{"compound": "ordered W2Al0.5Ga0.5", "space_group": "#65", "method": "SG4", "remark": "doubtful: the average over energy may be far from the value at the Fermi level itself, and can even change the other way", "density of states within about 0.4 eV of the Fermi energy [states/eV per atom]": 0.645}
{"compound": "Bi2Te3", "space_group": "R-3c", "method": "HSE06 hybrid DFT", "computed E_gap [eV]": 0.8, "observed": "Bi2Te3 (trigonal, R-3m): band gap 0.13 eV"}
{"compound": "ordered Al0.5In0.5OCl", "space_group": "#25", "method": "r2SCAN+D3(BJ)", "cell volume per atom [Å3/atom]": 17}
{"compound": "Nb2Pt3", "space_group": "#139", "method": "AM05", "cell volume per atom [Å3/atom]": 16}
{"compound": "CdCl6CsTl", "space_group": "#149", "method": "evGW@r2SCAN", "computed min. direct gap [eV]": 5.825}
{"compound": "GeZr", "space_group": "#225", "method": "rSCAN", "cell volume per atom [Å3/atom]": 20}
{"compound": "O4PdSe", "space_group": "#15", "method": "DFT (PBEsol)", "lattice constant a [Å]": 7.770, "b-axis lattice constant [Å]": 6.445, "c [Å]": 7.684, "density ρ [g cm⁻³]": 4.356, "average nearest-neighbour interatomic distance [Å]": 1.733, "angle β between the conventional lattice vectors a and c [deg]": 98.87, "observed": "a = 8.171, b = 5.286, c = 8.115 Å (single crystal, single-crystal X-ray diffraction, on the paper's own axes)"}
{"compound": "Hf3InTi2", "space_group": "#65", "system": "under 3 GPa pressure", "method": "r2SCAN+D3(BJ)", "cell volume per atom [Å3/atom]": 20}
{"compound": "GaHf2Zn3", "space_group": "#166", "method": "r2SCAN meta-GGA", "phonon-limited in-plane resistivity ρ_ab at 300 K [μΩ cm]": 27.65, "c-axis electron-phonon resistivity at 300 K [μΩ cm]": 26.65, "electron-phonon coupling constant λ": 0.357, "electron mean free path λ (300 K) [nm]": 4.873}
{"compound": "BaSi3Zn", "space_group": "#107", "method": "MACE-MPA-0 (machine-learned potential)", "remark": "without LO-TO splitting", "highest Γ-point phonon frequency [cm⁻¹]": 294}
{"compound": "Mg3N3Ta", "space_group": "#63", "system": "-2% (100) biaxial strain", "method": "DFT (PBEsol)", "remark": "without LO-TO splitting", "highest Γ-point phonon frequency [cm⁻¹]": 842}
{"compound": "HfTiGaC", "space_group": "P-3m1", "method": "DFT (PBEsol)", "density of states within about 0.2 eV of the Fermi energy [states/eV per atom]": 0.326, "VRH shear modulus G [GPa]": 110.8, "aggregate Young's modulus Y (VRH) [GPa]": 265.8, "C11 [GPa]": 314.6, "C12 [GPa]": 73.59, "C13 [GPa]": 71.93}